Computed values

zirconium tantalum tin sulfide ZrTa2SnS8 (space group P2, no. 3) by rev-vdW-DF2 -> ΔHf -1.1 eV/atom
ordered Hf0.25Zr0.5Ti0.25O2 (space group P-42m, no. 111) by PET-OMat-S+D3(BJ) (machine-learned potential) -> volume 11 Å3/atom
calcium metavanadate (space group Fm-3m, no. 225), same cell size and shape as CaTa2O6 by DFT (PBE) -> Voigt–Reuss–Hill shear modulus 66.31 GPa, aggregate Young's modulus Y (VRH) 155.4 GPa, elastic stiffness coefficient c11 158.8 GPa, elastic stiffness coefficient c12 38.81 GPa, elastic stiffness coefficient c44 70.88 GPa, largest local magnetic moment (spin contribution) 0.141 μ_B
TiNb2N3 (space group P4/mmm), +1.12% shear strain between [110] and [001] by PET-OMAD-S (machine-learned potential) -> E_strained − E_unstrained 0.470 meV/atom, σ_shear 1.254 GPa
lithium lead titanium hydride LiPbTiH6 (space group I-4m2, no. 119) by rSCAN (remark: doubtful: the average over energy may be far from the value at the Fermi level itself, and can even change the other way) -> density of states within about 0.4 eV of the Fermi energy 0.300 states/eV per atom, spin polarisation in the vicinity of the Fermi level 61.87 %
rock-salt scandium(III) nitride (space group Fm-3m, no. 225), -1.2% uniaxial strain parallel to [110] by SCAN -> volume 11 Å3/atom; vs observed: unstrained ScN (Fm-3m): volume = 10.94 Å³/atom (diffraction)
MoSeS (space group P-3m1) by PBE+D3(BJ) -> ε(0) 14
potassium hydrogen fluoride (space group I4/mcm, no. 140), +0.75% uniaxial strain parallel to [100] by DFT (LDA) -> average electron effective mass 0.55 m₀